PET-MAD-S 1.6 (machine-learned potential) predicts that trigonal ordered Mg₀.₅Zn₀.₅O (space group P3m1) (3 + 3 superlattice) has a cell volume per atom of 11.8 Å³ per atom. HSEsol predicts that tetragonal ordered MgSe₀.₅Te₀.₅ (space group P4/mmm) has a calculated min. direct gap of 1.616 eV. r2SCAN+rVV10 gives rhombohedral Be₃Zn₂Se₅ (space group R3m) an average electron effective mass of 0.37 m₀. DFT (PBEsol) gives ceria (CeO2) (space group Fm-3m) (-1.6% biaxial strain in the (001) plane) an E_strained − E_unstrained of 8.902 meV/atom and an average in-plane stress (σ_xx + σ_yy)/2 (tensile > 0) of -6.675 GPa. In the lab, GaN (F-43m) shows a Young's modulus of 293 GPa (film, Berkovich nanoindentation), a C12 of 149 GPa (film, 515 nm, 295 K, surface Brillouin scattering) and a C44 of 157.7 GPa (film, 515 nm, 295 K, surface Brillouin scattering). In the lab, GaN (F-43m) at ambient pressure shows a C11 of 285 GPa (4.7 K, picosecond acoustics). In the lab, GaN (P63mc) at ambient pressure shows a shear modulus of 123 GPa (isotropic average of measured elastic constants). DFT (PBEsol) predicts that zinc-blende gallium mononitride (at 6 GPa) has a VRH shear modulus G of 107.5 GPa, a Hill-averaged Young's modulus of 276.2 GPa, a c11 of 294.6 GPa, a c12 of 173.6 GPa and a c44 of 158.0 GPa. AM05 gives hexagonal TaVB₄ (space group P6/mmm) an electronic DOS in a window of about ±0.2 eV centered on the Fermi energy of 0.395 states/eV per atom. HSE06 hybrid DFT gives rhombohedral YCuSeTe (space group R3̄m) a calculated min. direct gap of 2.475 eV. r2SCAN meta-GGA gives Nb4C2SnS (space group P-6m2) a cell volume per atom of 14.9 Å³ per atom. When PtTe2 (P-3m1) is measured, the plasma energy is 3.43 eV (in the basal plane, 10 K, Drude-Lorentz fit to infrared conductivity). DFT (PBEsol) predicts that PtTe2 (space group Pnnm) has an electronic DOS in a window of about ±0.2 eV centered on the Fermi energy of 0.611 states/eV per atom, an isotropically averaged Drude plasma energy of 3.734 eV and a mean ρ_0 × λ over crystal directions of 18.26 10⁻¹⁶ Ω m². rVV10 gives monoclinic CuAgB₂O₄ (space group C2) an average electron effective mass of 0.82 m₀. rVV10 gives trigonal Pt₂ZrS₄Te₂ (space group P3m1) a cell volume per atom of 22.7 Å³ per atom. r2SCAN meta-GGA gives PbV2O6 (space group P-31m) (remark: without LO-TO splitting) a highest optical phonon frequency at Γ of 743 1/cm. r2SCAN meta-GGA predicts that tetragonal Ga₄CO₄ (space group I4̄) has a cell volume per atom of 12.9 Å³ per atom. HSE06 hybrid DFT predicts that Cd2HgBeS4 (space group Pmm2) has a cell volume per atom of 22.3 Å³ per atom. r2SCAN+SOC predicts that TaCuAl (space group P4/nmm) has a calculated band gap of 0.00 eV. DFT (PBEsol) predicts that tetragonal ordered Cd₀.₂₅Hg₀.₇₅Te (space group I4̄2m) (at 3 GPa) (remark: without LO-TO splitting) has a highest optical phonon frequency at Γ of 168 1/cm. r2SCAN meta-GGA predicts that monoclinic Mg₂Ge₂AsP₃ (space group C2) has a directionally averaged hole effective mass (harmonic mean) of 0.284 m₀, a maximum zone-centre vibrational frequency of the computational cell of 382.8 1/cm and a mixing energy relative to MgGeP₂ and MgGeAs₂ in the I4̄2d structure of 2.321 meV/atom. r2SCAN meta-GGA gives monoclinic VTaC (space group P2₁/m) (on the lattice of TiTaC) a resistivity ρ at 300 K of 34.9 micro-ohm cm. r2SCAN+SOC predicts that KHClI (space group Pm) has a cell volume per atom of 37.1 Å³ per atom. DFT (PBEsol) gives orthorhombic Tl₂PdCl₃Br (space group Amm2) (+1.6% uniaxial strain along [001]) a wavenumber of the lowest-lying optical phonon at the Brillouin zone centre (negative if imaginary) of 32.74 1/cm, an average electronic part of the relative permittivity of 4.266 and a direction-averaged n(0) of 2.066. PBEsol+DMFT predicts that hexagonal Sc₃Ru₃BP₂ (space group P6̄2m) has a largest paramagnetic-state d-shell local moment at long times of 0.033 μ_B, a largest unscreened (instantaneous) d-shell local moment of 1.472 μ_B and a quasiparticle mass enhancement of 1.093. MACE-MPA-0 (machine-learned potential) predicts that tetragonal Si₅CGe₄ (space group I4̄m2) (at 6 GPa) has a cell volume per atom of 18.0 Å³ per atom. HSE06 hybrid DFT predicts that rhombohedral ordered Ba₀.₅Sr₀.₅Te (space group R3̄m) has a cell volume per atom of 40.5 Å³ per atom. r2SCAN meta-GGA gives hexagonal ScAl₃O₆ (space group P6̄m2) (on the lattice of ScGa3O6) a calculated min. direct gap of 3.439 eV. DFT-LDA gives tetragonal YTaAs (space group I4/mmm) (+2.25% biaxial strain in the (001) plane, other dimensions held) an electronic DOS in a window of about ±0.2 eV centered on the Fermi energy of 0.670 states/eV per atom. DFT-LDA gives trigonal TiSi₂O₆ (space group P3̄1m) a total (electronic + ionic) dielectric constant of 24.4. MS0 gives tetragonal Ta₂NbMo₃ (space group P4/mmm) a cell volume per atom of 16.4 Å³ per atom. DFT (PBEsol) predicts that tetragonal Sc₄AsS₃ (space group I4/mmm) has an enthalpy of formation of -1.88 eV atom⁻¹. r2SCAN meta-GGA gives tetragonal ScPd₂Ag (space group P4/mmm) an enthalpy of formation of -0.70 eV atom⁻¹. r2SCAN+D3(BJ) predicts that triclinic In₄Ga₂AsP₃Sb₂ (space group P1) has a cell volume per atom of 26.6 Å³ per atom. MACE-MPA-0 (machine-learned potential) gives HfTiN2O (space group I4mm) a VRH shear modulus G of 38.47 GPa, a Hill-averaged Young's modulus of 105.1 GPa, a c11 of 166.2 GPa, a c12 of 134.8 GPa, a c13 of 92.00 GPa and a c33 of 203.1 GPa. DFT (PBEsol) gives tetragonal LaEuPo₂ (space group P4/mmm) an electronic DOS in a window of about ±0.2 eV centered on the Fermi energy of 0.507 states/eV per atom, an average Fermi velocity of 5.371 10⁵ m/s, a degree of spin polarisation around E_F of 15.57 %, a VRH shear modulus G of 23.26 GPa, a Hill-averaged Young's modulus of 59.65 GPa and a c11 of 75.73 GPa.